DFT results

[MS-PBEl] Sr2FeNbO6 [C2/m], ε_[010] = +2.4%, uniaxial (remark: not the ground state): largest spin moment on one atom = 0.991 μB
[DFT-HSE06] Sn2MnSe3S3 [Cm]: largest spin moment on one atom = 3.713 μB
[PBEsol+U] GeMn2F6 [P-31m]: largest spin moment on one atom = 4.673 μB
[DFT-PBEsol] Ce2Cu2O2TeS [Imma]: largest spin moment on one atom = 0.900 μB
[HSEsol] KNiGaF6 [P312], parallel spin configuration: largest spin moment on one atom = 1.780 μB
[DFT (LDA)] SrCuCrS3 [P21/m], ↑↑↓↓: largest spin moment on one atom = 2.752 μB, energy relative to the parallel start = 42.35 meV per Cr atom
[DFT (LDA)] CdMnS2 [Cm], +1% biaxial strain in the (100) plane: largest spin moment on one atom = 3.928 μB
[PBEsol+SOC] Ag2UF6 [P-62m]: largest spin moment on one atom = 1.580 μB, largest orbital moment on one atom, in size = 2.862 μB
[DFT-HSE06] K2FeRuO6 [R3m], -1% uniaxial strain along [0001]: largest spin moment on one atom = 1.904 μB
[DFT-HSE06] Gd4PdO7 [C2/m]: largest spin moment on one atom = 6.844 μB
[DFT-HSE06] LiCrO2 [C2/m], under biaxial strain of +1.5% in the (001) plane: largest spin moment on one atom = 2.831 μB [measured: unstrained LiCrO2 (R-3m): ordered moment 2.68 μB (for Cr, give or take 0.13)]
[DFT-r2SCAN] Mg2VO3 [C2/m]: largest spin moment on one atom = 2.146 μB
[r²SCAN+SOC] HfCrRuAl [F-43m], ε_biax = +2.4% in the (111) plane, all other strains zero: largest spin moment on one atom = 3.313 μB, largest orbital moment on one atom, in size = 0.031 μB
[DFT-PBE] YMn6Sn4Ge2 [P6/mmm]: largest spin moment on one atom = 2.280 μB [measured: ordered moment 2.19 μB (hexagonal, Ge on 2c, single crystal, for Mn, 1.5 K, single-crystal neutron diffraction)]
[DFT-HSE06] Nb3MnO6 [P6322]: largest spin moment on one atom = 4.542 μB
[DFT-HSE06] Mo3MnSe8 [R-3m] (remark: doubtful): largest spin moment on one atom = 3.879 μB